We ran HSE06 hybrid DFT on TiAl<sub>2</sub>MgO<sub>6</sub> [R3] (-3.6% axial strain along [0001] at fixed cross-section) and found that its computed E<sub>g</sub> (direct) is 5.242 eV, its E(ε) − E(0) is 14.38 meV per atom and its tension-positive uniaxial stress is -14.07 GPa.
We ran DFT-LDA on SnCu<sub>2</sub>Te<sub>3</sub> [Imm2] ((010) biaxial strain, ε = +1%) and found that its near-Fermi-level density of states (DOS, window half-width ≈ 0.2 eV) is 0.150 states/eV per atom, its E(ε) − E(0) is 1.726 meV per atom and its average in-plane stress (σ<sub>xx</sub> + σ<sub>yy</sub>)/2 (tensile > 0) is 0.970 GPa.
When TlLaSSe [P-6m2] is calculated with HSE06 hybrid DFT, the computed E<sub>g</sub> (direct) is 2.989 eV.
We ran r²SCAN+SOC on Fe<sub>2</sub>V [Immm] (remark: doubtful) and found that its near-Fermi-level density of states (DOS, window half-width ≈ 0.2 eV) is 0.435 states/eV per atom, its largest on-site spin moment is 2.593 μ_B and its maximum absolute local orbital moment is 0.043 μ_B.
We ran sX-LDA on ordered Hf<sub>0.5</sub>Zr<sub>0.5</sub>O<sub>2</sub> [P2<sub>1</sub>/m] and found that its computed VBM–CBM gap is 5.81 eV.
We ran HSE06 hybrid DFT on KBiSe2 [R3m] and found that its computed E<sub>g</sub> (direct) is 2.082 eV. Experimentally, KBiSe2 (alloy, Fm-3m) has a band gap of 0.84 eV (diffuse reflectance).
We ran HISS on Cu<sub>3</sub>Hf<sub>2</sub>Sc [P4/mmm] (fixed ScHf<sub>2</sub>Rh<sub>3</sub> cell) and found that its near-Fermi-level density of states (DOS, window half-width ≈ 0.2 eV) is 0.734 states/eV per atom.
When ScLiSTe [P3m1] is calculated with HSE06 hybrid DFT, the lowest zone-center optical phonon frequency (negative if imaginary) is 115.7 cm^-1.
When Sn<sub>2</sub>AsSe [R-3m] (fixed Sn<sub>2</sub>AsTe cell) is calculated with DFT (PBEsol), the mean NN distance is 2.963 angstrom and the mean Se-site bond distance (CN = 6) is 3.054 angstrom.
We ran HSE06+D3(BJ) on Ga4Al4TeSe7 [P3m1] (-1% uniaxial strain along [11-20]) and found that its computed E<sub>g</sub> (direct) is 1.832 eV, its E(ε) − E(0) is 0.725 meV per atom and its tension-positive uniaxial stress is -0.963 GPa.
We ran MN12-L on AgCuFr<sub>2</sub>O<sub>4</sub> [Amm2] ([100] axis strained uniaxially by +1%) and found that its computed VBM–CBM gap is 1.57 eV.
We ran DFT (PBEsol) on TiW3 [P4/mmm] and found that its electrical resistivity at 300 K is 6.2 micro-ohm cm.